{"formula": "VPt3S8", "sg": "No. 164", "case": "Pt-site Fe (site 1 of 2), 1 of 9 replaced", "xc": "MACE-MPA-0 (machine-learned potential)", "remark": "doubtful: it includes the strain energy of another functional's geometry", "substitution energy [eV]": 0.26}
{"formula": "Ta2Nb5", "sg": "No. 166", "xc": "r2SCAN+SOC", "volume [Å³/atom]": 18.0}
{"formula": "NH4At(110)", "sg": "No. 215", "case": "12.3 Å slab", "xc": "SG4", "remark": "doubtful: it includes the strain energy of another functional's geometry", "surface energy [J/m2]": 0.12}
{"formula": "CeAgGe", "sg": "No. 186", "xc": "DFT-PBEsol", "largest spin moment on one atom [μB]": 0.786, "experiment": "ordered moment 1.6 μB (for Ce, neutron powder diffraction)"}
{"formula": "Hf3ZrBi2P2", "sg": "No. 156", "xc": "PET-OMat-S (machine-learned potential)", "elastic constant C44 [GPa]": 81.92, "Poisson's ratio (Hill average)": 0.296}
{"formula": "LiCdPSe4", "sg": "I-4", "case": "(100) surface, 15.4 Å film", "xc": "DFT-HSE06", "mean distance to the nearest neighbour [Å]": 2.306, "distance between the film's outermost nuclei [Å]": 15.33, "shortest distance between two atoms [Å]": 2.133}
{"formula": "Hf5ZrC3N3", "sg": "No. 38", "xc": "DFT-r2SCAN", "density of states within about 0.4 eV of the Fermi level [states/eV per atom]": 0.209}
{"formula": "Pd2NiF8(100)", "sg": "No. 12", "case": "8.9 Å slab", "xc": "SOGGA", "remark": "not the ground state; doubtful: it includes the strain energy of another functional's geometry", "surface energy [J/m2]": 0.82}
{"formula": "Cu2ZrS3", "sg": "P21/m", "case": "sheet, 2 layers", "xc": "DFT (LDA)", "remark": "doubtful: the cells may differ in a second way, such as a distortion that only some of them made, so their differences needn't come from the stated change", "theoretical band gap [eV]": 0.57}
{"formula": "CdHg2Zn2Te5", "sg": "Cm", "case": "neutral Hg vacancy (site 1 of 2), 30-atom cell, from the pure elements", "xc": "DFT-HSE06", "remark": "doubtful: it includes the strain energy of another functional's geometry", "formation energy [eV]": 2.13}
{"formula": "In3Se4", "sg": "No. 166", "case": "In-site Be (3-fold site), 1 of 12 replaced", "xc": "r2SCAN+D4", "density of states within about 0.4 eV of the Fermi level [states/eV per atom]": 0.163}
{"formula": "Ru8Si3Ge", "sg": "No. 6", "xc": "DFT-r2SCAN", "volume [Å³/atom]": 13.2}
{"formula": "Zr8Cu(100)", "sg": "No. 139", "case": "4.7 Å slab", "xc": "DFT-HSE06", "remark": "doubtful: it includes the strain energy of another functional's geometry", "surface energy [J/m2]": 1.83}
{"formula": "rock-salt lead monotelluride", "case": "Pb-site Li, 1 of 16 replaced", "xc": "DFT-r2SCAN", "lattice constant a [Å]": 6.493, "mean distance from the doped site to its 6 nearest neighbours [Å]": 3.189, "change in volume per atom [%]": -1.910}
{"formula": "AgZn4In", "sg": "No. 216", "case": "neutral In on the Zn site, 24-atom supercell, elemental reference states", "xc": "DFT-HSE06", "remark": "doubtful: it includes the strain energy of another functional's geometry", "formation energy [eV]": 0.97}
{"formula": "thallous molybdate", "sg": "No. 5", "xc": "WC", "theoretical widest gap near the Fermi level [eV]": 3.105, "theoretical gap between filled and empty levels [eV]": 3.105}